DFT results

Crystal, Space group, System, Method, Calculated band gap [eV], measured
In2O3, -, "(0001)-oriented film, approx. thickness 10 Å, Sc instead of the outermost In", DFT (PBE), 1.94, -
2H-SnS2, P-3m1, -, LDA (VWN), 1.03, band gap 2.17 eV
(010)-oriented ordered In0.5Al0.5N surface, Pmc21, d_slab = 5.8 Å, HSE06@PBE, 2.27, "In0.5Al0.5N (alloy, wurtzite, P63mc): optical gap 2.56 eV (film, sputtered on sapphire, degenerate n-type 10^20-10^21 cm-3, Burstein-Moss shifted)"
ordered W0.5Mo0.5S2, Pmma, -, PBE+D3(BJ), 0.77, "W0.5Mo0.5S2 (alloy, P63/mmc): band gap 1.4 eV (photoluminescence at ambient conditions)"
gamma-CuI, -, -, HSE06+D3(BJ), 2.69, "band gap 3.06 eV (sphalerite, 298 K)"
beta-InSe, -, "2D form, 1 layer thick", PBE+D3(BJ), 1.62, "InSe (P63/mmc): band gap 1.34 eV (as the energy of the lowest free exciton, at 17 K, by optical absorption, on a single crystal)"
Co3NiSi4, R3, -, DFT-LDA, 0.00, -
(11-20)-oriented CsICl2 surface, R-3m, d_slab = 12.0 Å, HSE06@PBE, 3.28, -
Ga2Al2NAs2P, Cm, -, RPBE, 0.53, -
(110)-oriented FeCo3 surface, Pmmm, d_slab = 6.0 Å, DFT (PBE), 0.00, -
La2PN, P4/mmm, -, HSE06 hybrid DFT, 0.19, -
(0001)-oriented Au2InGa2 surface, P63/mmc, d_slab = 6.4 Å, DFT (PBEsol), 0.00, -
MgCdCu4Si2Se8, Pm, -, HSE06 hybrid DFT, 1.84, -
(110)-oriented zincblende ZnTe surface, -, d_slab = 10.6 Å, HSE06 hybrid DFT, 2.50, "bulk ZnTe (sphalerite, F-43m): band gap 2.25 eV (at Γ)"
InAlSb2, P3m1, "(11-20) surface, 4.5 Å film", SCAN, 1.63, -
L12 TaCo3, -, -, LDA (VWN), 0.00, -
PbCdTe2, R3m, "2D form, 1 layer thick", PBE+D3(BJ), 0.98, -
In2Ga4ScAlO12, P1, -, PBE0, 4.13, -
BaCaTi2O6, P4/mmm, -, HSE06 hybrid DFT, 3.22, -
Sn2AsPCl2, Pm, "sheet, 3 layers", r2SCAN+D3(BJ), 0.00, -
BaSrSn2O4, P21, -, HSE06@PBE, 2.43, -
In4AlGa3O12, R3, -, HSE06 hybrid DFT, 3.35, -
InGa3Se4, P1, -, PBE+D3(BJ), 0.66, -
monoclinic Ga2S3, Cc, -, HSE06@PBE, 2.60, band gap 3.2 eV